Simulation summary

compound; symmetry; case; theory; remark; result; experiment
Ruddlesden-Popper Sr2FeO4; -; -; r2SCAN; the magnetic order is undecided; "largest atomic moment 3.10 μB; magnetisation 0.48 T; size of the spin polarisation at Fermi level 32 %; lead of parallel spins over the best other order 1 meV per magnetic atom"; ordered moment = 2.65 μB (for Fe, 1.8 K, neutron powder diffraction)
NaLaFe4P4; #123; spin-unpolarized; r2SCAN+rVV10; -; volume 14.6 Å³ per atom; -
Cs2KOF; P-1; -; r2SCAN; -; formation energy -1.80 eV per atom; -
Tl4Ca3Mn2S7; P3m1; -; r2SCAN; -; "density 5.00 g/cm³; energy above competing phases 27 meV/atom; cohesive energy 3.95 eV/atom"; -
Tl2MnF6; #216; -; r2SCAN+U; -; net magnetic moment 0.00 μB per atom; -
LiAgSnF6; #7; -; r2SCAN; -; "density 4.74 g/cm³; cohesive energy 3.95 eV/atom"; -
MgFeGe; #129; -; PBE; -; formation energy -0.19 eV per atom; -
PaRu2Al; #225; -; r2SCAN; -; net magnetic moment 0.00 μB per atom; -
Pt2BeI; #129; -; r2SCAN+rVV10; -; net magnetic moment 0.00 μB per atom; -
TaTc4P2; P42/mnm; -; r2SCAN; -; formation energy -0.39 eV per atom; -
Ba3LaRu2O9; #194; -; r2SCAN; -; formation energy -2.45 eV per atom; -
LuCu3S3; R-3; -; r2SCAN; -; "density 6.46 g/cm³; cohesive energy 4.53 eV/atom"; LuCu3S3 (trigonal, P-3): density = 6.44 g/cm³ (direct density measurement)
CuFeO(PO4); C2/c; -; PBEsol; -; net magnetic moment 0.00 μB per atom; -
La2O2Se; P21/m; -; PBE; -; theoretical least direct gap 2.66 eV; -
thortveitite-type lutetium pyrosilicate; -; -; PBE; -; net magnetic moment 0.00 μB per atom; -
YbBrF; #129; -; PBE0; -; theoretical band gap 3.59 eV; -